First-principles data

Experiment gives TiPtSn (F-43m) a volume of 19.48 Å³/atom (diffraction). half-Heusler TiPtSn [F-43m] was studied in r2SCAN, where its volume equals 19.8 Å³/atom.
As measured, BiO(IO3) (Pca21) has a volume of 14.96 Å³/atom (296 K, diffraction). Within B3LYP, bismuth oxyiodate [Pca2_1] is found to have a volume of 16.3 Å³/atom.
As measured, SmFeO3 (Pnma) has a volume of 11.63 Å³/atom (diffraction). Within LDA, orthorhombic perovskite samarium orthoferrite is found to have a volume of 10.4 Å³/atom.
As measured, Co3Al2Si3O12 (Ia-3d) has a volume of 9.41 Å³/atom (diffraction). Co3Al2Si3O12 garnet was studied in revPBE+D3 (remark: D3 may have made this false), where its volume equals 9.4 Å³/atom.
As measured, MnMoO4 (C2/m) has a volume of 14.23 Å³/atom (diffraction). alpha-manganese molybdate [C2/m] was studied in optB86b-vdW, where its volume equals 14.0 Å³/atom.
As measured, USi3 (Pm-3m) has a volume of 16.36 Å³/atom (diffraction). uranium trisilicide [Pm-3m] was studied in r2SCAN+rVV10, where its volume equals 16.2 Å³/atom.
Experimentally, Ba3Gd2P4S16 (Pbcn) has a volume of 24.87 Å³/atom (293 K, diffraction). Ba3Gd2P4S16 [Pbcn] was studied in rVV10, where its volume equals 25.4 Å³/atom.
In experiments on CrSi (P213), the volume is 12.33 Å³/atom (diffraction). B20 chromium monosilicide was studied in B3LYP, where its volume equals 13.0 Å³/atom.
In the lab, CsInTe2 (C2/c) shows a volume of 42.56 Å³/atom (293 K, diffraction). Within BLYP, CsInTe2 [C2/c] is found to have a volume of 49.9 Å³/atom.
Within PBE0, SrIn2As2 [P63/mmc] is found to have a volume of 28.4 Å³/atom.
In the lab, CuS (P63/mmc) shows a volume of 17.01 Å³/atom (diffraction). covellite copper(II) sulfide [P6_3/mmc] was studied in r2SCAN, where its volume equals 16.8 Å³/atom.
In the lab, K3Cu3Th2S7 (Pbcn) shows a volume of 23.32 Å³/atom (273 K, diffraction). K3Cu3Th2S7 [Cmcm] was studied in rVV10, where its volume equals 23.8 Å³/atom.
In the lab, GaF3 (R-3c) shows a volume of 11.77 Å³/atom (293 K, diffraction). Within optB86b-vdW, alpha-gallium fluoride is found to have a volume of 11.5 Å³/atom.
In the lab, Al2O3 (R-3c) shows a volume of 8.50 Å³/atom (diffraction). α-alumina was studied in rev-vdW-DF2, where its volume equals 8.7 Å³/atom.
As measured, K2S (Fm-3m) has a volume of 33.65 Å³/atom (diffraction). antifluorite potassium sulfide was studied in r2SCAN+D3, where its volume equals 33.0 Å³/atom.
When ZnF2 (P42/mnm) is measured, the volume is 11.56 Å³/atom (293 K, diffraction). rutile ZnF2 [P42/mnm] was studied in PET-OMat (a learned potential that was trained on PBE), at its own relaxed structure and not DFT's, where its volume equals 12.2 Å³/atom.
In the lab, HfPtSn (F-43m) shows a volume of 20.94 Å³/atom (diffraction). HfPtSn [F-43m] was studied in MS2, where its volume equals 20.8 Å³/atom.
In the lab, Rh2CuSn (Fm-3m) shows a volume of 14.51 Å³/atom (diffraction). Within vdW-DF2, Heusler Rh2CuSn [Fm-3m] is found to have a volume of 16.4 Å³/atom.
As measured, BaTiO3 (Pm-3m) has a volume of 12.86 Å³/atom (diffraction). cubic barium titanate [Pm-3m] was studied in revTPSS, where its volume equals 12.8 Å³/atom.
Experiment gives Fe2GeO4 (Fd-3m) a volume of 10.63 Å³/atom (diffraction). brunogeierite (iron orthogermanate) was studied in LAK, where its volume equals 10.9 Å³/atom.
When MoN (P63mc) is measured, the volume is 10.01 Å³/atom (diffraction). δ-molybdenum mononitride [P6_3mc] was studied in revTPSS, where its volume equals 10.0 Å³/atom.
Nb2CAs MAX phase was studied in AM05, where its volume equals 14.0 Å³/atom.
Measurements on NaLuS2 (R-3m) find a volume of 21.49 Å³/atom (293 K, diffraction). sodium lutetium sulfide [R-3m] was studied in vdW-DF2, where its volume equals 22.9 Å³/atom.
As measured, Ni3B (Pnma) has a volume of 9.48 Å³/atom (293 K, diffraction). Within rVV10, Ni3B [Pnma] is found to have a volume of 9.6 Å³/atom.
When HoCoO3 (Pnma) is measured, the volume is 10.27 Å³/atom (diffraction). perovskite holmium cobaltite was studied in PBE, where its volume equals 10.4 Å³/atom.
When CrAs (Pnma) is measured, the volume is 15.57 Å³/atom (diffraction). Within vdW-DF-cx, MnP-type chromium arsenide is found to have a volume of 14.8 Å³/atom.
When HgF (I4/mmm) is measured, the volume is 18.25 Å³/atom (diffraction). Within revPBE, mercurous fluoride [I4/mmm] is found to have a volume of 24.0 Å³/atom.
Experiment gives Hg7InS6Cl5 (P-1) a volume of 25.02 Å³/atom (293 K, diffraction). Within PBE, Hg7InS6Cl5 [P-1] is found to have a volume of 28.3 Å³/atom.
1T-iron(II) iodide was studied in PBE+D3 (remark: D3 may have made this false), where its volume equals 29.9 Å³/atom.
Experimentally, MnB2 (P6/mmm) has a volume of 7.93 Å³/atom (diffraction). Within LDA, AlB2-type manganese diboride is found to have a volume of 7.2 Å³/atom.
Experimentally, K2CrO4 (Pnma) has a volume of 16.84 Å³/atom (diffraction). potassium chromate [Pnma] was studied in MS2, where its volume equals 16.7 Å³/atom.
Measurements on CdSiO3 (P21/c) find a volume of 12.62 Å³/atom (293 K, diffraction). Within SCAN, cadmium metasilicate [P2_1/c] is found to have a volume of 12.7 Å³/atom.